Ti2GeH (I4/mcm, tetragonal) | r²SCAN | formation energy -0.7 eV/atom
MgZn2Se3 (magnesium zinc selenide) (Imm2, orthorhombic) | r²SCAN+rVV10 | formation energy -1.0 eV/atom
ZnCrO4 (zinc chromium oxide) (Cmcm, orthorhombic) | r²SCAN | formation energy -1.8 eV/atom
Y2InSe (P63/mmc) | r²SCAN | formation energy -1.3 eV/atom
Zr6CoGa2 (P-62m) | r²SCAN | formation energy -0.4 eV/atom
Pd2S3 (palladium sulfide) (Pmmn, orthorhombic) | r²SCAN+rVV10 | formation energy -0.3 eV/atom
MgNiGe (magnesium nickel germanide) (Pnma, orthorhombic) | r²SCAN+rVV10 | formation energy -0.4 eV/atom
intermetallic TmMg16Al12 (I-43m, cubic) | r²SCAN | formation energy -0.1 eV/atom
intermetallic BaPd (Cmcm, orthorhombic) | r²SCAN | formation energy -0.6 eV/atom
LaAu3Si2 (lanthanum gold silicide) (P6/mmm, hexagonal) | r²SCAN | formation energy -0.3 eV/atom
LiAlS2 (lithium aluminum sulfide) (I-42d, tetragonal) | r²SCAN | formation energy -1.5 eV/atom
Sr2PtGa (R3m) | rev-vdW-DF2 | formation energy -0.7 eV/atom
PbSc2Se4 (lead scandium selenide) (Pnma, orthorhombic) | r²SCAN+rVV10 | formation energy -1.6 eV/atom
Y2Os5P2 (yttrium osmium phosphide) (P4/mmm, tetragonal) | GGA-PBEsol | formation energy -0.3 eV/atom
intermetallic Ca5Al2 (P21/m, monoclinic) | r²SCAN | formation energy -0.2 eV/atom
intermetallic BaAg8Al4 (I4/mmm, tetragonal) | r²SCAN | formation energy -0.1 eV/atom
Ta3O8 (tantalum oxide) (Pmma, orthorhombic) | r²SCAN | formation energy -2.9 eV/atom
Ga2S3 (P-3m1) | HSE06+D3 | formation energy -0.8 eV/atom; vs measured: Ga2S3 (Cc): formation enthalpy = -516 kJ/mol (298 K, thermochemical tables)
LaCrSbO6 (Cc, monoclinic) | r²SCANh | formation energy -2.4 eV/atom
Mg2Al2S5 (P-3m1) | rev-vdW-DF2 | formation energy -1.3 eV/atom
MgCdZn2Te4 (magnesium cadmium zinc telluride) (I-42m, tetragonal) | r²SCAN | formation energy -0.7 eV/atom
Y2GaTe (yttrium gallium telluride) (Cmcm, orthorhombic) | r²SCAN | formation energy -1.2 eV/atom
CdZnGe2As4 (I-4) | HSE06+D3 | formation energy -0.1 eV/atom
CaHfBr6 (calcium hafnium bromide) (R-3, rhombohedral) | PBE0 | formation energy -1.8 eV/atom
Sr2Cu6P5 (strontium copper phosphide) (I4/mmm, tetragonal) | r²SCAN | formation energy -0.5 eV/atom
intermetallic MgAuIn (P-62m, hexagonal) | r²SCAN | formation energy -0.4 eV/atom
intermetallic Nb5W3 (P4/mmm, tetragonal) | r²SCAN | formation energy 0.0 eV/atom
SrMgAg2 (Pna21) | r²SCAN | formation energy -0.2 eV/atom
K2Sb4O11 (C2/m, monoclinic) | r²SCANh | formation energy -1.7 eV/atom
ScB3O6 (Ibam, orthorhombic) | r²SCAN | formation energy -2.9 eV/atom
intermetallic Co4NiCd5 (P4/mmm, tetragonal) | r²SCAN | formation energy 0.3 eV/atom
Zr3InN (zirconium indium nitride) (Pm-3m, cubic) | GGA-PBEsol | formation energy -1.0 eV/atom